DFT results

Q: What does DFT (PBEsol) give for BaPbZr₂O₆ (No. 107) (+0.5% [100] uniaxial strain)?
A: The strain energy is 0.189 meV/atom and the axial stress under uniaxial loading (tensile positive) is 1.012 GPa.

Task: estimate the DFT (PBE) result for Pb₆S₅Se (No. 164) ((0001) in-plane biaxial strain of +3%) (remark: doubtful: the gap is so narrow that the bands may be inverted).
Answer: hole eff. mass (directional harmonic avg.) 0.158 m_e

Task: estimate the DFT (PBEsol) result for L12 Pd₃Sn (No. 221) (-0.5% [111] uniaxial strain).
Answer: cell volume per atom 15.7 Å³/atom
In the lab, unstrained Pd3Sn (Pm-3m) shows a volume of 15.71 Å³/atom (diffraction).

Q: What does DFT (r2SCAN) give for Th₂Ag (No. 140)?
A: The cell volume per atom is 28.0 Å³/atom.
Experiment gives it a volume of 28.06 Å³/atom (diffraction).

Q: What does rev-vdW-DF2 give for In₄C₂Ge (No. 160) (at 8 gigapascals)?
A: The cell length a is 3.426 Å, the lattice constant c is 37.99 Å, the mass density is 7.172 g/cc, the average distance from each atom to its closest neighbor is 2.370 Å, the minimum first-shell coordination distance d_min of C is 2.128 Å and the longest center-to-vertex distance in the C coordination polyhedron is 2.329 Å.

Task: estimate the PET-OMAD-S+D3(BJ) (machine-learned potential) result for WMoSe₃Te (No. 156) ((0001) in-plane biaxial strain of -3.6%).
Answer: strain energy 37.87 meV/atom and avg. in-plane stress (+ = tension) -8.877 GPa

Task: estimate the DFT (PBE) result for TaNbMo₂Co₁₂ (No. 187) ((0001) in-plane biaxial strain of -0.5%).
Answer: total magnetic moment per atom 0.24 μ_B/atom

Task: estimate the GW (G0W0 from PBE) result for AlP (F-43m) (on the lattice of AlAs).
Answer: calculated lowest direct band-gap energy E_dir 2.966 eV
Experiment gives unstrained AlP (zincblende, F-43m) a smallest direct gap of 3.63 eV (at zone centre, extrapolated to 0 K).